{"formula": "tetragonal barium metatitanate", "case": "(100) biaxial strain, ε = +2.4%", "xc": "rigid-ion Morse (force field)", "remark": "doubtful; without LO-TO splitting", "top zone-centre optical mode [cm⁻¹]": 647, "lab value": "unstrained BaTiO3 (tetragonal perovskite, P4mm): highest zone-centre phonon = 520 cm⁻¹ (powder, 300 K, Raman spectroscopy)"}
{"formula": "CoCu", "sg": "Cm", "xc": "MEAM (force field)", "remark": "without LO-TO splitting", "top zone-centre optical mode [cm⁻¹]": 256}
{"formula": "HfNiSi (hafnium nickel silicide)", "sg": "F-43m, #216", "case": "(001) plane strained biaxially by -2.25%, remaining dimensions unchanged", "xc": "PW91", "remark": "without LO-TO splitting", "top zone-centre optical mode [cm⁻¹]": 332}
{"formula": "ordered PdGe0.4Si0.6", "sg": "C2/m, #12", "xc": "MACE-MPA-0 (machine-learned potential)", "remark": "without LO-TO splitting", "top zone-centre optical mode [cm⁻¹]": 352}
{"formula": "ordered Hf0.6Zr0.4Se2", "sg": "P-3m1, #164", "case": "(0001) biaxial strain, ε = +1%", "xc": "r2SCAN+rVV10", "remark": "without LO-TO splitting", "top zone-centre optical mode [cm⁻¹]": 262}
{"formula": "Ta4CN", "sg": "P312", "xc": "PET-MAD-S 1.6 (machine-learned potential)", "remark": "without LO-TO splitting", "top zone-centre optical mode [cm⁻¹]": 683}
{"formula": "Ir2Cu", "sg": "I4/mmm", "xc": "MACE-MPA-0 (machine-learned potential)", "remark": "without LO-TO splitting", "top zone-centre optical mode [cm⁻¹]": 207}
{"formula": "Cs2AuInBr6 (cesium gold indium bromide)", "sg": "Fm-3m, #225", "xc": "PBE+D3", "remark": "without LO-TO splitting", "top zone-centre optical mode [cm⁻¹]": 150}
{"formula": "Be2Zn3S3Se2", "sg": "R3m, #160", "xc": "WC", "remark": "without LO-TO splitting", "top zone-centre optical mode [cm⁻¹]": 581}
{"formula": "ordered MoS0.5Se0.75Te0.75", "sg": "P3m1, #156", "xc": "PBE+D3(BJ)", "remark": "without LO-TO splitting", "top zone-centre optical mode [cm⁻¹]": 416}
{"formula": "β-gallium mononitride", "case": "uniaxially strained by +1.5% along [111]", "xc": "GFN1-xTB (tight binding)", "remark": "without LO-TO splitting", "top zone-centre optical mode [cm⁻¹]": 408, "lab value": "unstrained GaN (F-43m): highest zone-centre phonon = 552 cm⁻¹"}
{"formula": "KF (potassium fluoride)", "sg": "Fm-3m, #225", "case": "(001) plane strained biaxially by +2.4%, remaining dimensions unchanged", "xc": "MACE-MPA-0 (machine-learned potential)", "remark": "without LO-TO splitting", "top zone-centre optical mode [cm⁻¹]": 168, "lab value": "unstrained KF (Fm-3m): highest zone-centre phonon = 185.8 cm⁻¹"}
{"formula": "rutile SnO2", "sg": "P42/mnm", "xc": "r²SCAN", "remark": "without LO-TO splitting", "top zone-centre optical mode [cm⁻¹]": 765, "lab value": "highest zone-centre phonon = 779.2 cm⁻¹ (rutile, powder, Raman)"}
{"formula": "TiMoRu2", "sg": "P4/mmm", "xc": "PET-MAD-S 1.6 (machine-learned potential)", "remark": "without LO-TO splitting", "top zone-centre optical mode [cm⁻¹]": 286}
{"formula": "CoNiGeSi", "sg": "P2_1, #4", "xc": "PET-OMat-S (machine-learned potential)", "remark": "without LO-TO splitting", "top zone-centre optical mode [cm⁻¹]": 385}
{"formula": "ordered W0.5Mo0.5O3", "sg": "P2_1/m, #11", "xc": "MACE-MPA-0 (machine-learned potential)", "remark": "without LO-TO splitting", "top zone-centre optical mode [cm⁻¹]": 981}
{"formula": "zinc-blende aluminium antimonide", "case": "3 GPa", "xc": "revTPSS", "remark": "without LO-TO splitting", "top zone-centre optical mode [cm⁻¹]": 329, "lab value": "AlSb (F-43m) at ambient pressure: highest zone-centre phonon = 319 cm⁻¹ (infrared reststrahlen reflectivity)"}
{"formula": "Zr2GeSiO8", "sg": "Cmm2", "xc": "PBEsol", "remark": "without LO-TO splitting", "top zone-centre optical mode [cm⁻¹]": 823}
{"formula": "ordered Hf0.6Zr0.4N", "sg": "I4/mmm, #139", "xc": "MACE-MPA-0 (machine-learned potential)", "remark": "without LO-TO splitting", "top zone-centre optical mode [cm⁻¹]": 453}
{"formula": "1T-hafnium(IV) selenide", "sg": "P-3m1, #164", "case": "(0001) biaxial strain, ε = -3%", "xc": "LDA", "remark": "without LO-TO splitting", "top zone-centre optical mode [cm⁻¹]": 232}
{"formula": "ZrNi7Si8 (zirconium nickel silicide)", "sg": "Cmmm, #65", "xc": "PET-OMat-S (machine-learned potential)", "remark": "without LO-TO splitting", "top zone-centre optical mode [cm⁻¹]": 385}
{"formula": "ordered CdTe0.25Se0.75", "sg": "P-43m, #215", "case": "fixed Hg4TeSe3 cell", "xc": "PET-OMAD-S (machine-learned potential)", "remark": "without LO-TO splitting", "top zone-centre optical mode [cm⁻¹]": 169}
{"formula": "CsCl-type SiRu", "sg": "Pm-3m, #221", "xc": "PBE", "remark": "without LO-TO splitting", "top zone-centre optical mode [cm⁻¹]": 224}
{"formula": "InB2AlP4", "sg": "Amm2", "case": "-1% uniaxial strain along [001]", "xc": "PET-MAD-S 1.6+D3(BJ) (machine-learned potential)", "remark": "without LO-TO splitting", "top zone-centre optical mode [cm⁻¹]": 683}